Simulation summary

GGA-PBE gives BaSrH3NO6 (P-6) (remark: doubtful: the cell and its end members may not have kept one structure) a ΔE_mix vs. P-62m Ba2H3NO6 and P-62m Sr2H3NO6 of 3.122 meV atom⁻¹. GGA-PBEsol gives AlGaInO6Sc (R3) a D_calc of 5.544 g/cm³, an average distance from each atom to its closest neighbor of 1.952 Å, an a of 5.122 Å, a lattice parameter c of 13.94 Å, a mean bond length at the Sc site for 6-fold coordination of 2.115 Å and a mean bond length at the Al site for 6-fold coordination of 1.933 Å. HSE06 hybrid DFT predicts that HfZrBr8 (P2) (remark: doubtful: it includes the strain energy of another functional's geometry) has a ΔE_mix vs. P2/c ZrBr4 and P2/c HfBr4 of 0.110 meV atom⁻¹. PET-MAD-S 1.6 (machine-learned potential) gives a F3HMgZn(1 1 0) slab (Cmcm) (13.5 Å thick) a surface energy γ of 0.70 J m-2. DFT-LDA gives zinc substituting for aluminum (ZnAl) in A15 AlNb3 (dopant: Zn, 12.5%) a DOS within ~0.4 eV of EF of 1.265 states/eV per atom. In experiments on MoN (phase not stated), the work function is 5.33 eV (capacitor top electrode material). GGA-PBE gives a WC-type MoN(11-20) slab (4.3 Å thick) a work function Φ of 4.08 eV. GGA-PBEsol gives an O5RuW(0 1 0) slab (Amm2) (7.8 Å thick) a DOS within ~0.2 eV of EF of 0.209 states/eV per atom. r2SCAN meta-GGA predicts that P substituting for Se in Mn2SSe (C2/m) (under +3.6% of biaxial strain in the (11-20) plane ({110} on the underlying cubic axes), 1 in 9) (remark: not the ground state) has a DOS within ~0.4 eV of EF of 0.319 states/eV per atom, a spin polarization near the Fermi level of 17.49 %, a cell spin magnetic moment of 85.25 μ_B and a largest on-site spin moment of 4.245 μ_B. In the lab, GeS (Pnma) shows an electron affinity of 4.11 eV (photoemission ionisation energy minus band gap). DFT-LDA gives a 2D sheet of orthorhombic GeS (1 layer thick) an E_vac − E_CBM of 3.66 eV. SCAN predicts that MgHfTiO5 (Amm2) (remark: doubtful: it includes the strain energy of another functional's geometry) has a ΔHf of -3.50 eV atom⁻¹. r2SCAN meta-GGA gives Ti substituting for Ta (next to 4 Nb and 4 Ta) in Ta3Nb (Fm-3m) (1 in 24) an a of 6.610 Å, a ⟨d⟩ from the doped site to its 8 NNs of 2.866 Å and a volume change per atom of -0.200 %. As measured, AlN (F-43m) has a band gap of 5.34 eV (zincblende). HSE03 predicts that AlN (F-43m) has a calculated energy gap of 4.30 eV.